## CuScTe2 (R-3m)
PBE results
calculated E_gap: 0.00 eV

## CoNiTi2O6 (R3)
r2SCAN results
remark: not the ground state
calculated E_gap: 1.41 eV

## BN (P-6m2), started as P-6m2
GW (G0W0@PBE) results
calculated E_gap: 5.86 eV
measured: optical gap 6.04 eV (deep-UV cryogenic micro-photoluminescence of the exciton)

## FePtNi6 intermetallic (No. 123), +4.5% (001) biaxial strain
PBEsol results
calculated E_gap: 0.00 eV

## ZnGa2Se4, sheet
r2SCAN results
calculated E_gap: 0.91 eV

## Mg4Se3Te (No. 156)
WC results
calculated E_gap: 1.68 eV

## ClF6K2Pb (No. 225)
PBEsol results
calculated E_gap: 0.00 eV

## lithium manganese fluoride (LiMnF3) (No. 182)
WC results
remark: not the ground state
calculated E_gap: 2.03 eV

## magnesium zinc oxide (Mg3ZnO4) (No. 221)
GW (G0W0@PBE) results
calculated E_gap: 4.45 eV

## zirconium molybdenum ruthenium silicide (Zr2MoRu3Si3) (No. 38)
rev-vdW-DF2 results
calculated E_gap: 0.00 eV

## barium magnesium bromide (Ba2MgBr6) (No. 164)
PW91 results
calculated E_gap: 2.69 eV

## HfPtS4 (P2/m), +2.4% biaxial strain in the (100) plane
GW (G0W0@LDA) results
calculated E_gap: 1.28 eV

## alpha-sodium hydroxide, [100]–[010] shear strain: +3.6%
HSE06@PBE results
calculated E_gap: 4.58 eV

## Ga3As2Sb (I-4m2)
PBEsol0 results
calculated E_gap: 1.40 eV

## ZrHfSe2Te2, sheet, on the lattice of ZrTiSe2Te2
LDA results
calculated E_gap: 0.00 eV

## NiHgSn4 (P4/mmm), at 6 GPa
PBE results
calculated E_gap: 0.00 eV

## sphalerite zinc selenide
PBE0 results
calculated E_gap: 2.67 eV
measured: band gap 2.7 eV (p-type)

## AsGaInSb (No. 160), -3% (0001) biaxial strain
PBE results
calculated E_gap: 0.00 eV

## Ga2In2Se3Te (No. 156)
PBE+D4 results
calculated E_gap: 0.30 eV

## titanium vanadium oxide (TiV3O8) (No. 10), +0.5% (001) biaxial strain
rSCAN results
calculated E_gap: 0.00 eV

## FeCo9 intermetallic (No. 187), uniaxial strain ε = +4.5% along [1-100]
PBEsol results
calculated E_gap: 0.00 eV

## magnesium zinc selenide (MgZnSe2) (No. 156), uniaxially strained by +2.25% along [11-20], zero transverse strain
HSE06@PBE results
calculated E_gap: 2.35 eV

## Al8As5P3 (No. 6), uniaxial strain ε = -3.6% along [001]
HSE06@PBE results
calculated E_gap: 1.72 eV

## PbTiO3 (lead titanate) (No. 140), P = 8 GPa
PBE results
calculated E_gap: 1.52 eV